Simulation summary

GaLiS2, (11-20)-oriented slab, about 8 Å thick (on the ordered crystal's own axes); PBE+D3(BJ); electron affinity 3.93 eV
ordered Sn0.5Ge0.5 (space group Pmma, no. 51); DFT-PBEsol; heat of formation 0.06 eV atom⁻¹
NbSSe (space group P63mc, no. 186), nanosheet, 4 layers; rev-vdW-DF2; computed VBM–CBM gap 0.00 eV
zinc-blende InAs (space group F-43m); PBE+D3; incompressibility 50 GPa [observed: bulk modulus 58 GPa]
cadmoselite (CdSe), (11-20)-oriented surface, 4.3 Å film; MACE-MPA-0 (machine-learned potential); surface energy γ 0.20 J/m²
ordered W0.6Mo0.4Si2(010) surface (space group Fmmm, no. 69), 7.9 Å film; DFT-PBE; electronic density of states near the Fermi level (within about 0.2 eV) 0.556 states/eV per atom
Hf3C2N(010) surface (space group Immm, no. 71), 4.6 Å film; SevenNet-0 (machine-learned potential); surface energy γ 1.49 J/m²
Cs3Rb5O4 (space group Cm); SevenNet-l3i5+D3(BJ) (machine-learned potential); GH 3.78 GPa; aggregate Young's modulus Y (VRH) 10.23 GPa; maximum phonon frequency at Γ (simulation cell) 252.0 cm⁻¹; isotropic Poisson ratio (VRH) 0.354; longitudinal sound velocity vl (polycrystalline) 2.113 km/s; transverse acoustic velocity vT in polycrystalline form 1.005 km/s
phenacite-type Ge3N4, Bi_Ge defect, 1 in 12; DFT-PBEsol (remark: doubtful); total spin moment per cell 0.499 Bohr magnetons; largest atomic spin magnetic moment 0.088 Bohr magnetons
hcp Cu (space group P63/mmc), (0001) surface, 14.9 Å film; DFT-PBE; WF 4.83 eV [observed: Cu (Fm-3m): work function 4.6 eV (approximate value)]
CuAl, (110) film, about 10 Å thick; PBE+D3; computed VBM–CBM gap 0.00 eV
Ni2CoSi6 (space group P-3m1, no. 164), neutral V_Ni defect, 36-atom cell, from the pure elements; DFT-PBE; formation energy 2.45 eV
ordered HgTe0.5S0.5 (space group P-4m2, no. 115); SCAN (remark: doubtful: it includes the strain energy of another functional's geometry); mixing energy relative to HgTe and HgS in the F-43m structure 30.57 meV/atom
Si2GeC (space group P-4m2, no. 115); revPBE; cell volume per atom 15.4 Å^3/atom
aurostibite (AuSb2), neutral V_Au defect, 24-atom cell; DFT-PBE; mean outward relaxation of the nearest neighbours around the defect -0.205 Å; maximum atomic displacement in the host lattice 0.255 Å
AlAsN2O(010) surface (space group Cc, no. 9), 5.8 Å film; HSE06@PBE; electron affinity 3.85 eV